Computed values

Task: estimate the r2SCAN result for CaCr2LaO6 (Pmn2_1, orthorhombic).
Answer: volume per atom 11.1 Å3/atom

Q: What does r2SCAN+rVV10 give for AgGe7Te16 (I-4, tetragonal)?
A: The volume per atom is 31.8 Å3/atom.

Task: estimate the r2SCAN result for Ti5Mn4Ag (P4/mmm).
Answer: volume per atom 14.3 Å3/atom

Q: What does r2SCAN+U give for InLu7O32W8 (C2, monoclinic)?
A: The volume per atom is 11.8 Å3/atom.

Task: estimate the r2SCAN result for AuNb (Cmme, orthorhombic).
Answer: volume per atom 17.7 Å3/atom

Q: What does r2SCAN give for CoAl31 (Pm-3m)?
A: The volume per atom is 15.7 Å3/atom.

Task: estimate the HSE06 result for Ba15Hf4MgO48Ti12 (Cm, monoclinic).
Answer: volume per atom 13.3 Å3/atom

Task: estimate the r2SCAN result for FeN2Zr4 (Cmcm, orthorhombic).
Answer: volume per atom 15.1 Å3/atom

Q: What does HSE06 give for strontium dialuminate (C2/c, monoclinic)?
A: The volume per atom is 13.1 Å3/atom.
As measured, it has a volume of 13.03 Å³/atom (diffraction).

Q: What does r2SCAN give for Sc2Fe3Os (P63/mmc)?
A: The volume per atom is 15.1 Å3/atom.

Q: What does r2SCAN give for AgBi2Ca (I4/mmm, tetragonal)?
A: The volume per atom is 27.4 Å3/atom.

Q: What does r2SCAN give for MnRu6Si5 (P-3m1, trigonal)?
A: The volume per atom is 12.5 Å3/atom.